Simulation summary

* TmAuTe2 (P-3m1, No. 164): r2SCAN+rVV10 volume 27.1 Å3/atom
* CuGe2O5 (Pnma, No. 62): HSE volume 13.5 Å3/atom
* InGa5N6 (Pmc2_1, No. 26): r²SCAN volume 12.0 Å3/atom
* HgCdSeS (R3m, No. 160): HSEsol volume 26.4 Å3/atom
* LaCoS (F-43m): r²SCAN volume 19.0 Å3/atom
* Be2Si2C3 (I-4m2, No. 119): r²SCAN volume 8.8 Å3/atom
* Al2Ti2GeO9 (C2/c, No. 15): r²SCAN volume 9.5 Å3/atom
* PbTi3O7 (C2, No. 5): r²SCAN volume 11.7 Å3/atom
* LaBeB3O7 (Pc, No. 7): r²SCAN volume 8.5 Å3/atom
* LiNbO2 (R3m): r²SCAN volume 9.6 Å3/atom; vs observed: LiNbO2 (P63/mmc): volume 9.66 Å³/atom (diffraction)
* NdBi2 (Cmce, No. 64): r2SCAN+rVV10 volume 31.6 Å3/atom
* Sn4O7 (P4_2/m, No. 84): r2SCANh volume 13.2 Å3/atom
* Li2La2Pr4Ga (I4/mmm, No. 139): r²SCAN volume 31.6 Å3/atom
* Na3BiSe3 (P2_13, No. 198): r²SCAN volume 25.8 Å3/atom
* Mn3ScO6 (Ia-3): r²SCAN volume 10.9 Å3/atom
* W3Re4Ir (P-6m2, No. 187): r²SCAN volume 15.1 Å3/atom
* HfVO3 (R-3): r2SCAN+U volume 11.8 Å3/atom
* Ag3Zn2Ga (P-3m1): r²SCAN volume 15.9 Å3/atom
* HgNbS2 (Pmc2_1, No. 26): r2SCAN+rVV10 volume 21.4 Å3/atom
* PaNi3 (P6_3/mmc, No. 194): r²SCAN volume 14.2 Å3/atom
* GaTh3N5 (P4/ncc): r2SCANh volume 14.9 Å3/atom
* BiMg2Sc3S8 (R-3m, No. 166): r²SCAN volume 22.7 Å3/atom
* RbSn2B7N7(PF6)F4 (Pc, No. 7): HSE volume 17.8 Å3/atom
* BaSn2 (P-3m1, No. 164): HSEsol volume 34.4 Å3/atom; vs observed: volume 34.65 Å³/atom (293 K, diffraction)
* PdPt2 (P6_3/mmc, No. 194): r²SCAN volume 15.2 Å3/atom
* K11Bi5O12 (Cm, No. 8): r2SCAN+rVV10 volume 21.0 Å3/atom
* Na2AgAuS2 (C2/m, No. 12): r2SCANh volume 27.6 Å3/atom
* TlHg2O3 (Pmmn, No. 59): GGA-PBEsol volume 16.9 Å3/atom
* hcp hafnium metal: r²SCAN volume 22.4 Å3/atom; vs observed: volume 22.35 Å³/atom (diffraction)
* In2MoS2 (P63/mmc): rVV10 volume 22.9 Å3/atom
* CaInSn (P63/mmc): GGA-PBEsol volume 27.7 Å3/atom
* LiB4 (Immm, No. 71): r²SCAN volume 7.0 Å3/atom